- orthorhombic HfZr<sub>2</sub>Co<sub>3</sub>Zn<sub>3</sub>In<sub>3</sub> in Imm2, +1.5% equibiaxial strain in (001): hybrid DFT (HSE06) cell volume per atom 16.2 A^3/atom
- rhombohedral BN, +2% biaxial strain in (0001), no Poisson relaxation: rev-vdW-DF2 (remark: without LO-TO splitting) highest optical phonon frequency at Γ 1236 cm⁻¹; vs measured: unstrained BN (rhombohedral, ABC stacking, R3m): highest zone-centre phonon 1366 cm⁻¹ (powder, Raman spectroscopy)
- Pb3SnS2Se2 in Cmmm, at 4 GPa: DFT (r2SCAN) wavenumber of the lowest-lying optical phonon at the Brillouin zone centre (negative if imaginary) -68.03 cm⁻¹
- orthorhombic NbVO<sub>5</sub> in Ama2: HLE16 effective mass of electrons 0.85 m₀
- tetragonal PtAl<sub>4</sub>Si in P4/mmm: r²SCAN+rVV10 formation energy -0.50 eV per atom
- lithium indium ruthenium hydride (LiInRuH6) in P312: RPA@r²SCAN formation energy -0.04 eV per atom
- tetragonal NaZnAsO<sub>4</sub> in I-4: WC computed band gap 2.98 eV
- monoclinic Ni<sub>4</sub>AgSb in C2/m: DFT (r2SCAN) (remark: without LO-TO splitting) highest optical phonon frequency at Γ 246 cm⁻¹
- tetragonal Ca<sub>2</sub>Ru<sub>2</sub>GaSi in P4mm: hybrid DFT (HSE06) density of states N(E) averaged over approximately E<sub>F</sub> ± 0.4 eV 0.305 states/eV per atom, highest Gamma-point phonon wavenumber of the calculated cell 390.8 cm⁻¹
- trigonal WCuAl in P3<sub>1</sub>12: SevenNet-l3i5 (machine-learned potential) (remark: without LO-TO splitting) highest optical phonon frequency at Γ 377 cm⁻¹
- PbHg2ZnTe2S2 in Pmm2: SCAN (remark: doubtful: it includes the strain energy of another functional's geometry) formation energy -0.26 eV per atom
- cubic Sr<sub>4</sub>BrCl<sub>7</sub> in P-43m: DFT (PBEsol) highest Gamma-point phonon wavenumber of the calculated cell 199.7 cm⁻¹, excess enthalpy over a mechanical mixture of Fm-3m SrCl<sub>2</sub> and Fm-3m SrBr<sub>2</sub> 6.754 meV/atom
- cubic Na<sub>2</sub>PdH<sub>6</sub> in Fm-3m: DFT (LDA) (remark: doubtful: it includes the strain energy of another functional's geometry) formation energy -0.33 eV per atom
- orthorhombic ZnGeN2 in Pna21, +2% uniaxial strain along [100]: DFT (r2SCAN) (remark: without LO-TO splitting) highest optical phonon frequency at Γ 779 cm⁻¹; vs measured: unstrained ZnGeN2 (Pna21): highest zone-centre phonon 785.9 cm⁻¹ (single crystal, polarized micro-Raman)
- tetragonal PbTiO3 in P4mm: DFT (LDA) (remark: doubtful: it relaxed to a cell whose proportions differ from the given one's by over 8%) cell volume per atom 11.9 A^3/atom; vs measured: volume 12.63 Å³/atom (diffraction)
- rhombohedral Sc<sub>2</sub>ZnGeO<sub>6</sub> in R3: rigid-ion Morse (force field) bulk modulus 174 GPa
- tetragonal CaRhCoP<sub>2</sub> in I-4m2, +3% shear deformation between [110] and [001]: DFT (r2SCAN) mean distance to the closest neighbouring atom 2.442 Å, minimum distance from Rh to its nearest neighbors 2.309 Å, distance from Rh to its farthest first-shell neighbor 2.325 Å
- orthorhombic LaLuS<sub>3</sub> in Pnma: DFT (r2SCAN) cell volume per atom 24.4 A^3/atom
- potassium hafnium ruthenium oxide (K2HfRuO6) in Fm-3m: DFT (PBEsol) (remark: doubtful) bulk modulus 175 GPa
- orthorhombic HfTaGa in Fmmm: DFT (PBEsol) longitudinal wave velocity of the polycrystalline aggregate 4.781 km s⁻¹, speed of sound (shear waves, polycrystal) 2.829 km s⁻¹, θ<sub>D</sub> from the mean sound velocity 358.4 K
- tetragonal RbCsCaH<sub>4</sub> in I4mm: PET-MAD-S 1.6 (machine-learned potential) elastic tensor component C<sub>44</sub> 11.19 GPa, Poisson's ratio from the Hill-averaged bulk and shear moduli 0.178, longitudinal wave velocity of the polycrystalline aggregate 3.582 km s⁻¹, speed of sound (shear waves, polycrystal) 2.241 km s⁻¹, θ<sub>D</sub> from the mean sound velocity 260.9 K
- zinc-blende SiGe, [001] axis strained uniaxially by +2.4%: DFT (PBEsol) (remark: without LO-TO splitting) highest optical phonon frequency at Γ 406 cm⁻¹; vs measured: Si0.5Ge0.5 (diamond-type random alloy, Fd-3m): highest zone-centre phonon 490 cm⁻¹ (film, 300 K, Raman scattering)
- tetragonal Mg<sub>2</sub>ZnN<sub>2</sub> in I4/mmm, at p = 16 GPa: DFT (r2SCAN) cell volume per atom 10.6 A^3/atom
- orthorhombic TiIr in Cmcm: r²SCAN+SOC density of states N(E) averaged over approximately E<sub>F</sub> ± 0.2 eV 0.751 states/eV per atom
- ScAgSeTe in R-3m: DFT (r2SCAN) (remark: without LO-TO splitting) highest optical phonon frequency at Γ 219 cm⁻¹
- monoclinic KBr<sub>2</sub> in C2/m, +1.5% equibiaxial strain in (100): hybrid DFT (HSE06) computed lowest direct band-gap energy E<sub>dir</sub> 3.418 eV, strain energy per atom 0.244 meV/atom, average in-plane normal stress (+ tensile, − compressive) 0.179 GPa
- rhombohedral Cs<sub>3</sub>Na<sub>3</sub>P<sub>2</sub> in R-3m: hybrid DFT (HSE06) computed band gap 0.88 eV
- orthorhombic YSc<sub>2</sub>AlN<sub>4</sub> in Pmmm: hybrid DFT (HSE06) mass per unit volume 4.762 g/cm3, mean distance to the closest neighbouring atom 2.176 Å, unit-cell parameter a 3.141 Å, cell length b 4.607 Å, c-axis lattice parameter 6.311 Å, average nearest-neighbor distance at the 6-coordinate Al site 2.168 Å
- Y3Ir2Au in P4/mmm: DFT (LDA) density of states N(E) averaged over approximately E<sub>F</sub> ± 0.2 eV 0.552 states/eV per atom
- triclinic CaZrPbO<sub>5</sub> in P-1, [100] axis strained uniaxially by -1.2%: DFT (r2SCAN) (remark: without LO-TO splitting) highest optical phonon frequency at Γ 707 cm⁻¹
- CaInSI in R3m: evGW0@r²SCAN computed band gap 2.92 eV
- tetragonal POCl in P4/nmm: BLYP+D3 effective mass of electrons 0.30 m₀